DFT results

With HSE06+D3(BJ), we obtain for CdI2-type HfS₂ (+3.6% shear deformation between [11̄00] and [112̄0]) a theoretical bandgap energy of 1.77 eV. Experimentally, unstrained HfS2 (P-3m1) has a band gap of 1.7 eV.
With DFT-LDA, we obtain for CoTeI (space group Pmmn) a theoretical bandgap energy of 0.00 eV.